With GGA-PBEsol, we obtain for rhombohedral lithium hexafluoroarsenate (LiAsF6) (No. 148) (remark: doubtful) a lattice parameter a of 5.072 angstrom. As measured, it has a = 5.016, c = 13.028 Å (powder XRD).
Calculations on monoclinic palladium nickel silicide (Pd3Ni5Si8) (No. 8) (+3% uniaxial deformation along [001]) with GGA-PBE yield a lattice parameter a of 10.98 angstrom, a length of lattice vector b of 6.542 angstrom, a c of 8.165 angstrom, a density ρ of 6.480 g/cm3, a ⟨d_NN⟩ of 2.342 angstrom and a minimum first-shell distance around Si of 2.267 angstrom.
With GGA-PBE, we obtain for η-Hf3N2 a lattice parameter a of 3.218 angstrom, a c of 23.33 angstrom, a density ρ of 13.41 g/cm3, a ⟨d_NN⟩ of 2.272 angstrom, a minimum first-shell distance around N of 2.260 angstrom and a maximum first-shell bond length around nitrogen of 2.290 angstrom. Measurements on it find a = 3.206, c = 23.26 Å (ε, X-ray powder diffraction).
With PBE+U, we obtain for trigonal copper iron niobium oxide (Cu2Fe2Nb2O9) (No. 165) a lattice parameter a of 5.232 angstrom and a c of 14.42 angstrom.
Calculations on trigonal Na3BrI2 (No. 164) (+2% (0001) biaxial strain) with GGA-PBE yield a lattice parameter a of 4.585 angstrom, a c of 10.82 angstrom, a density ρ of 3.395 g/cm3, a ⟨d_NN⟩ of 3.181 angstrom, a minimum first-shell distance around I of 3.251 angstrom and a maximum first-shell bond length around iodine of 3.252 angstrom.
Calculations on trigonal cobalt nickel arsenide (CoNiAs2) (No. 164) (-0.8% uniaxial deformation along [11-20]) with GGA-PBE yield a lattice parameter a of 3.611 angstrom, a c of 5.024 angstrom, a density ρ of 7.874 g/cm3, a ⟨d_NN⟩ of 2.416 angstrom, a minimum first-shell distance around Ni of 2.453 angstrom and a maximum first-shell bond length around nickel of 2.512 angstrom.
With DFT-LDA, we obtain for Sb4S3Te3 (Immm) (at 8 GPa) a lattice parameter a of 3.527 angstrom, a length of lattice vector b of 5.730 angstrom, a c of 22.64 angstrom, a density ρ of 7.011 g/cm3, a ⟨d_NN⟩ of 2.759 angstrom and a minimum first-shell distance around Sb of 2.690 angstrom.
Calculations on hexagonal Ni3AgCuIn intermetallic (No. 187) (external pressure of 10 GPa) with GGA-PBEsol yield a lattice parameter a of 4.172 angstrom, a c of 4.989 angstrom, a density ρ of 10.21 g/cm3, a ⟨d_NN⟩ of 2.436 angstrom, a minimum first-shell distance around Cu of 2.409 angstrom and a maximum first-shell bond length around copper of 2.711 angstrom.
Calculations on trigonal indium gallium arsenide (InGaAs2) (No. 156) (-0.75% (11-20) biaxial strain) with r²SCAN yield a lattice parameter a of 4.133 angstrom, a c of 6.812 angstrom, a density ρ of 5.476 g/cm3, a ⟨d_NN⟩ of 2.494 angstrom, a minimum first-shell distance around In of 2.582 angstrom and a maximum first-shell bond length around indium of 2.633 angstrom.
Calculations on tetragonal cobalt hafnium silicide (Co4Hf4Si7) (No. 139) (+1% (001) biaxial strain) with GGA-PBE yield a lattice parameter a of 12.98 angstrom, a c of 5.020 angstrom, a density ρ of 8.997 g/cm3, a ⟨d_NN⟩ of 2.487 angstrom, a minimum first-shell distance around Si of 2.373 angstrom and a maximum first-shell bond length around silicon of 2.843 angstrom. Experiment gives unstrained Co4Hf4Si7 (Co4Zr4Ge7 type, I4/mmm) a = 12.73, c = 5.02 Å.
Calculations on Al2AsSb (P4/mmm) (at 2 GPa) with r²SCAN yield a lattice parameter a of 3.883 angstrom, a c of 5.443 angstrom, a density ρ of 5.070 g/cm3, a ⟨d_NN⟩ of 2.722 angstrom, a minimum first-shell distance around As of 2.722 angstrom and a maximum first-shell bond length around arsenic of 2.746 angstrom.
With GGA-PBEsol, we obtain for orthorhombic hafnium nickel silicide (HfNiSi2) (No. 31) a lattice parameter a of 3.830 angstrom, a length of lattice vector b of 5.616 angstrom, a c of 5.128 angstrom, a density ρ of 8.832 g/cm3, a ⟨d_NN⟩ of 2.437 angstrom and a minimum first-shell distance around Ni of 2.349 angstrom.
With r²SCAN, we obtain for sodium chloride (NaCl) (external pressure of 1 GPa) a lattice parameter a of 5.525 angstrom, a density ρ of 2.302 g/cm3, a ⟨d_NN⟩ of 2.762 angstrom, a minimum first-shell distance around Na of 2.762 angstrom, a maximum first-shell bond length around sodium of 2.762 angstrom and a volumetric change of -3.245 %. In the lab, NaCl (cubic, Fm-3m) at ambient pressure shows a = 5.64 Å. In the lab, NaCl (rocksalt, Fm-3m) at ambient pressure shows a density of 2.163 g/cm³ (single crystal).
With GGA-PBE, we obtain for orthorhombic W5Ge3Si7 (No. 42) (+2.25% (001) biaxial strain) a lattice parameter a of 4.722 angstrom, a length of lattice vector b of 23.61 angstrom, a c of 7.926 angstrom, a density ρ of 10.03 g/cm3, a ⟨d_NN⟩ of 2.613 angstrom and a minimum first-shell distance around Ge of 2.591 angstrom.
With r²SCAN+rVV10, we obtain for CuSn2ZnO4 (Imm2) (at 3 GPa) a lattice parameter a of 5.340 angstrom, a length of lattice vector b of 5.438 angstrom, a c of 8.349 angstrom, a density ρ of 5.894 g/cm3, a ⟨d_NN⟩ of 2.014 angstrom and an average Cu-site bond length (4 nearest neighbors) of 1.947 angstrom.
Calculations on tetragonal CuBiOTe (No. 129) (+1% (001) biaxial strain) with GGA-PBE yield a lattice parameter a of 4.101 angstrom, a c of 9.627 angstrom, a density ρ of 8.534 g/cm3, a ⟨d_NN⟩ of 2.527 angstrom, a minimum first-shell distance around Bi of 2.382 angstrom and a maximum first-shell bond length around bismuth of 2.382 angstrom. As measured, unstrained CuBiOTe (tetragonal layered, P4/nmm) has a = 4.038, c = 9.518 Å (XRD refinement).